DFT results

1. NbS3-I (P-1): r²SCAN+rVV10 (remark: without LO-TO splitting) highest Γ-point phonon frequency 580 cm⁻¹
2. beta-Li3PO4 (Pmn21): r2SCAN (remark: without LO-TO splitting) highest Γ-point phonon frequency 1055 cm⁻¹ [experiment: highest zone-centre phonon 1093 cm⁻¹ (powder, infrared absorption)]
3. Tb2TiO5 (Pnma): r2SCAN (remark: without LO-TO splitting) highest Γ-point phonon frequency 860 cm⁻¹
4. AgAuF2 (R-3m): r2SCAN (remark: has imaginary modes; without LO-TO splitting) highest Γ-point phonon frequency 446 cm⁻¹
5. SiO2 (Ibam): r2SCAN (remark: has imaginary modes; without LO-TO splitting) highest Γ-point phonon frequency 1230 cm⁻¹ [experiment: SiO2 (rutile (stishovite), P42/mnm): highest zone-centre phonon 967 cm⁻¹ (Raman scattering)]
6. Ba2RhO3F (P4/nmm): r2SCAN (remark: without LO-TO splitting) highest Γ-point phonon frequency 607 cm⁻¹
7. Sc2S3 (Fddd): r2SCAN (remark: without LO-TO splitting) highest Γ-point phonon frequency 376 cm⁻¹
8. Ba(OH)Br (Pnma): r2SCAN (remark: without LO-TO splitting) highest Γ-point phonon frequency 3788 cm⁻¹